When MgAl (P4/mmm, no. 123) is calculated with MS2, the atomic volume is 19 Å^3/atom.

We ran PBEsol on Ti2Ni (Fd-3m, no. 227) (+1.2% uniaxial deformation along [001]) and found that its atomic volume is 14 Å^3/atom. Measurements on unstrained Ti2Ni (Fd-3m) find a volume of 15.11 Å³/atom (diffraction).

We ran PBEsol on In2PAs (P3m1) (P3m1 order with 50% unlike pairs) and found that its atomic volume is 27 Å^3/atom.

When Na2Mn2AsSb (P4mm) is calculated with PBEsol, the atomic volume is 21 Å^3/atom.

When MoCo2B4 (Immm, no. 71) (+1.5% (010) biaxial strain) is calculated with vdW-DF-cx, the atomic volume is 8 Å^3/atom. Measurements on unstrained MoCo2B4 (Immm) find a volume of 8.34 Å³/atom (diffraction).

We ran MACE-MPA-0 (machine-learned potential) on TiVO4 (I4_1md, no. 109) (+2.25% (001) biaxial strain) and found that its atomic volume is 11 Å^3/atom.

We ran PBEsol+D3 on Sn2CGe (Pmm2, no. 25) and found that its atomic volume is 21 Å^3/atom.

When Se (P3_121, no. 152) is calculated with PET-OMat-S+D3(BJ) (machine-learned potential), the atomic volume is 25 Å^3/atom. In the lab, it shows a volume of 26.10 Å³/atom (diffraction).

We ran PET-OMAD-S (machine-learned potential) on ordered In0.5Al0.5N (I-42d, no. 122) and found that its atomic volume is 13 Å^3/atom.

We ran PBE+D3(BJ) on In2AlGaSe6 (R3, no. 146) and found that its atomic volume is 23 Å^3/atom.

We ran MACE-MPA-0 (machine-learned potential) on Nb5MoN6 (P-6m2, no. 187) (-0.8% (0001) biaxial strain) and found that its atomic volume is 11 Å^3/atom.

We ran PBEsol on ScZnInO4 (R3m) and found that its atomic volume is 13 Å^3/atom.

When ZnSe is calculated with r²SCAN+D3(BJ), the atomic volume is 22 Å^3/atom. Experimentally, it has a volume of 22.76 Å³/atom (diffraction).

We ran rev-vdW-DF2 on Al2B2N3As (R3m, no. 160) (at 1 GPa) and found that its atomic volume is 10 Å^3/atom.

We ran LDA on wurtzite InSb (P63mc) and found that its atomic volume is 34 Å^3/atom. As measured, InSb (F-43m) has a volume of 33.85 Å³/atom (diffraction).

When BaLaGaO4 (I4mm, no. 107) (+3% uniaxial deformation along [001]) is calculated with PBE, the atomic volume is 15 Å^3/atom. Measurements on unstrained BaLaGaO4 (P212121) find a volume of 15.42 Å³/atom (diffraction).